Calculated properties

OFR2 gives ordered ZnS₀.₇₅Te₀.₂₅ in Amm2 a volume per atom of 21.3 Å³ per atom. rVV10 gives PdSe2 in P21/c (+1% biaxial strain in the (001) plane) a volume per atom of 22.9 Å³ per atom. In experiments on unstrained PdSe2 (Pbca), the volume is 21.20 Å³/atom (diffraction). r2SCAN gives MgHg2S3 in Cmc21 a volume per atom of 24.8 Å³ per atom. LDA predicts that Cd1 Mg1 Se2 Te4 Zn4 in C222 has a volume per atom of 27.4 Å³ per atom. PBEsol gives Al1 Mn1 Os1 in P4/nmm a volume per atom of 12.4 Å³ per atom. HSE06 predicts that BaSiN2 in I-42d (+2.4% biaxial strain in the (110) plane) has a volume per atom of 14.6 Å³ per atom. Experimentally, unstrained BaSiN2 (Cmce) has a volume of 15.09 Å³/atom (150 K, diffraction). HSE06 gives Cu3 Mg3 S4 Te2 in P3m1 (at 4 GPa) a volume per atom of 21.2 Å³ per atom. OFR2 gives Ga2 La1 in P6/mmm a volume per atom of 23.2 Å³ per atom. Measurements on Ga2 La1 (P6/mmm) find a volume of 23.72 Å³/atom (293 K, diffraction). r2SCAN gives Al1 As1 Ga4 N4 in I-4m2 (at 20 GPa) a volume per atom of 11.7 Å³ per atom. rVV10 gives TiMoS2Te2 in P3m1 a volume per atom of 23.1 Å³ per atom. vdW-DF-C09 gives layered perovskite Sr₂TiO₄ a volume per atom of 13.4 Å³ per atom. In the lab, it shows a volume of 13.58 Å³/atom (diffraction). r2SCAN gives Nb2 Os3 Sn2 in R3m a volume per atom of 17.8 Å³ per atom.